formula & space group & functional & result & experiment \\
\hline
CsBiCl4 & C2/c, No. 15 & r²SCAN+rVV10 & formation energy -1.64 eV/atom & - \\
Sc3OsC4 & Immm, No. 71 & r²SCAN & volume 11.5 Å3/atom & volume = 11.51 Å³/atom (293 K, diffraction) \\
Bi3InO6 & Cmc21, No. 36 & HSE06 & volume 16.1 Å3/atom & - \\
SrSbO2Cl & Cmcm & G0W0@r²SCAN & quasi-particle gap from single-shot GW 5.16 eV & - \\